Computed values

Formula, Space group, Case, Functional, Remark, Result, expt.
ordered Zr0.8Ti0.2N, "C2/m, #12", under biaxial strain of +3% in the (001) plane, DFT (PBE), -, density of states within about 0.2 eV of the Fermi energy 0.399 states/eV per atom; average of the two in-plane principal stresses (tension taken as positive) 13.23 GPa, -
fcc Cu, -, -, DFT (PBE), -, density of states within about 0.2 eV of the Fermi energy 0.304 states/eV per atom; ⟨vF⟩ 10.91 10⁵ m/s; G_Hill 50.25 GPa; E_Hill 134.5 GPa; second-order elastic constant C11 173.0 GPa; second-order elastic constant C12 120.8 GPa, "shear modulus 48 GPa (bulk), Young's modulus 120 GPa (fcc), C11 168.4 GPa (fcc), C12 121.4 GPa (fcc)"
NOZr2, "R-3m, #166", under 7.5 GPa pressure, WC, -, density of states within about 0.2 eV of the Fermi energy 0.376 states/eV per atom; ⟨vF⟩ 7.619 10⁵ m/s, -
CdSn2CuO4, P4mm, at 2 GPa, r2SCAN meta-GGA, doubtful, density of states within about 0.2 eV of the Fermi energy 0.114 states/eV per atom, -
Ba2Hf2Se3Te3, P-6m2, at 4 GPa, DFT (PBE), -, density of states within about 0.2 eV of the Fermi energy 0.301 states/eV per atom, -
CsKCa2Sb2, Pmmm, -, PW91, -, density of states within about 0.2 eV of the Fermi energy 0.285 states/eV per atom, -
SrLaFe2O6 (strontium lanthanum iron oxide), "P4/mmm, #123", NSP calculation, r2SCAN meta-GGA, -, density of states within about 0.2 eV of the Fermi energy 1.330 states/eV per atom, -
Sr2CrSnO6 (strontium chromium tin oxide), "Fm-3m, #225", -, r2SCAN+rVV10, -, density of states within about 0.2 eV of the Fermi energy 0.426 states/eV per atom; spin polarization around the Fermi energy 100 %; largest local magnetic moment (spin contribution) 2.085 Bohr magnetons, -
CNNbTa, "P6_3mc, #186", -, vdW-DF-C09, -, density of states within about 0.2 eV of the Fermi energy 0.306 states/eV per atom, -
diamond cubic Sn, -, +1.6% [001] uniaxial strain, PBE+D3(BJ), -, density of states within about 0.2 eV of the Fermi energy 0.068 states/eV per atom; ΔE vs. the undeformed cell 1.112 meV per atom; longitudinal stress in uniaxial tension (+) or compression (−) 0.617 GPa, -
Mn3Ge, Pm-3m, -, DFT (PBEsol), -, density of states within about 0.2 eV of the Fermi energy 1.105 states/eV per atom; ⟨vF⟩ 1.890 10⁵ m/s; spin polarization around the Fermi energy 63.90 %, -
InPbSi (indium lead silicide), "P6_3/mmc, #194", with the lattice vectors of LiPbSi, r2SCAN meta-GGA, -, density of states within about 0.2 eV of the Fermi energy 0.419 states/eV per atom, -
Pb2NbTiO6, P4/mmm, +1.2% biaxial strain in the (110) plane, DFT (PBE), "doubtful: the k-mesh, or the interpolation on it, may be too coarse", density of states within about 0.2 eV of the Fermi energy 0.233 states/eV per atom, -
L10 FePd, -, -, DFT (PBEsol), -, density of states within about 0.2 eV of the Fermi energy 0.636 states/eV per atom; ⟨vF⟩ 4.729 10⁵ m/s; spin polarization around the Fermi energy -57.43 %; largest local magnetic moment (spin contribution) 2.890 Bohr magnetons; total-energy difference E − E_P3m1 -87.78 meV per atom, "ordered moment 3.01 μB (for Fe, extrapolated from room temperature to 0 K, by neutron diffraction)"
MnP-type GePd, "Pnma, #62", +1% [100] uniaxial strain, DFT (PBE), -, density of states within about 0.2 eV of the Fermi energy 0.277 states/eV per atom; ΔE vs. the undeformed cell 0.120 meV per atom; longitudinal stress in uniaxial tension (+) or compression (−) 0.552 GPa, -
TlInBi2, P4/mmm, -, r2SCAN meta-GGA, -, density of states within about 0.2 eV of the Fermi energy 0.486 states/eV per atom; ⟨vF⟩ 8.994 10⁵ m/s, -